1. Co2Pd (space group P-3m1, #164): DFT-LDA cell length a 2.564 Å, c-axis length 6.142 Å, calculated density 10.65 g/cm^3, average distance from each atom to its closest neighbor 2.431 Å, shortest Pd nearest-neighbour distance 2.564 Å, maximum first-shell bond length around palladium 2.609 Å
2. SnMgO2, two-dimensional crystal: r2SCAN meta-GGA softest optical mode frequency at q = 0 (negative if unstable) 194.8 cm-1
3. zinc-blende MnN (space group F-43m): GGA-PBEsol (remark: doubtful) mean density of states in a window of roughly ±0.2 eV centred on E_F 0.618 states/eV per atom
4. WReS2Te2 (space group P-6m2): r2SCAN+D3(BJ) mean density of states in a window of roughly ±0.2 eV centred on E_F 0.274 states/eV per atom
5. dipotassium sodium aluminum hexafluoride (space group Fm-3m, #225), (111) biaxial strain, ε = -0.75%: GGA-PBEsol atomic volume 13 Å³/atom; vs measured: unstrained K2NaAlF6 (Fm-3m): volume 13.36 Å³/atom (diffraction)
6. Sr2BiNbO6 (space group Amm2, #38): WC direction-averaged hole mass m_h (harmonic mean) 1.616 mₑ
7. cubic Mn3Ga (space group Fm-3m), -1% biaxial strain in the (001) plane: GGA-PBE (remark: not the ground state) avg. Fermi velocity v_F 1.494 10⁵ m/s, largest single-site spin moment (m_max) 1.315 Bohr magnetons, strain-induced change in total energy 0.574 meV/atom, mean in-plane stress (negative in compression) -0.828 GPa; vs measured: unstrained Mn3Ga (D0_22, I4/mmm): ordered moment 3.29 μB (for Mn, 2b site, total magnitude, tilted 21 deg from c-axis, neutron diffraction)
8. Co4InAlO7 (space group P6_3/mmc, #194): PBE+U largest single-site spin moment (m_max) 2.680 Bohr magnetons
9. PbAl2SnO6 (space group I-42m, #121): SevenNet-l3i5 (machine-learned potential) softest optical mode frequency at q = 0 (negative if unstable) -207.8 cm-1
10. corundum-type diindium trioxide, -3% uniaxial deformation along [0001]: GGA-PBEsol electron effective mass 0.16 mₑ; vs measured: unstrained In2O3 (cubic, Ia-3): electron mass 0.3 m_e
11. Co (space group Fm-3m): r2SCAN meta-GGA net spin moment 1.8 μ_B/atom; vs measured: saturation moment per atom 1.7 μB (fcc, bulk phase value)
12. FeCoMn2 (space group Fm-3m): revPBE net spin moment 1.8 μ_B/atom